Simulation summary

crystal & symmetry & theory & volume [Å³/atom] & observed \\
\hline
zircon-type lutetium vanadate & I4$_1$/amd & DFT (r2SCAN) & 12.8 & volume 12.80 Å³/atom (298 K, diffraction) \\
Al$_2$CaO$_6$Th & R32 & DFT (r2SCAN) & 10.4 & - \\
epsilon-iron monosilicide & - & DFT (r2SCAN) & 10.9 & - \\
Sr2AlH4I3 & P21 & r²SCAN+rVV10 & 26.9 & - \\
HLiPd$_2$ & P$\bar{3}$m1 & DFT (r2SCAN) & 11.3 & - \\
AgHfPd$_2$ & I4/mmm & DFT (r2SCAN) & 16.4 & - \\
Lu$_3$O$_{16}$PbV$_4$ & I$\bar{4}$2m & DFT (r2SCAN) & 13.1 & - \\
Ni$_4$YZn$_2$ & P4$_2$/mnm & DFT (r2SCAN) & 13.8 & - \\
tantalum disulphide & P6$_3$mc & rev-vdW-DF2 & 19.5 & TaS2 (Fmm2): volume 35.06 Å³/atom (diffraction) \\
Al$_2$Si$_2$Tb & P$\bar{3}$m1 & DFT (r2SCAN) & 20.0 & volume 20.00 Å³/atom (diffraction) \\
OSiYb$_3$ & Pnma & r²SCAN+rVV10 & 19.7 & volume 21.21 Å³/atom (diffraction) \\
Hf$_2$O$_5$Se$_2$Y$_2$ & I4/mmm & DFT (r2SCAN) & 17.2 & - \\
PtTl & P6/mmm & DFT (r2SCAN) & 21.9 & - \\
CaGaMg & P$\bar{6}$2m & DFT (r2SCAN) & 24.1 & - \\
MgSO4 & Cmcm & DFT (r2SCAN) & 11.0 & volume 10.96 Å³/atom (4 K, diffraction) \\
CdPbPd$_2$ & Fm$\bar{3}$m & DFT (r2SCAN) & 18.5 & - \\
BrClMn & P3m1 & r²SCAN+rVV10 & 24.4 & - \\
lithium barium orthophosphate & P6$_3$ & DFT (r2SCAN) & 14.1 & - \\
Ge$_5$Ir$_3$Si$_2$ & I4/mmm & DFT (r2SCAN) & 16.0 & - \\
Ge$_2$Li$_6$O$_9$Sn & Cmc2$_1$ & DFT (r2SCAN) & 11.0 & - \\
SiB2O5 & P-421m & DFT (PBEsol) & 17.1 & - \\
lithium chlorite & P4$_2$/ncm & r²SCAN+rVV10 & 13.7 & volume 14.35 Å³/atom (293 K, diffraction) \\
AsOYZn & P4/nmm & r²SCAN+rVV10 & 17.0 & - \\
Rh$_2$TeZr & P4/nmm & DFT (PBE) & 21.6 & - \\
AgGePd & P$\bar{6}$2m & DFT (PBEsol) & 16.0 & - \\
Ba$_2$HfO$_6$Si & Fm$\bar{3}$m & DFT (r2SCAN) & 12.4 & - \\
H$_5$SeY$_3$ & P4/nmm & r²SCAN+rVV10 & 13.4 & - \\
anti-Ruddlesden-Popper Ca$_4$OP$_2$ & - & DFT (r2SCAN) & 21.6 & - \\
cubic BaF2 & Fm-3m & DFT (r2SCAN) & 19.8 & volume 19.86 Å³/atom (diffraction) \\
ZrS & P4/nmm & DFT (PBE) & 18.0 & volume 19.88 Å³/atom (diffraction) \\
Nb$_3$Rh$_{17}$ & R$\bar{3}$m & DFT (PBE) & 14.5 & - \\
cubic strontium difluoride & - & r²SCAN+U & 16.2 & volume 16.26 Å³/atom (diffraction) \\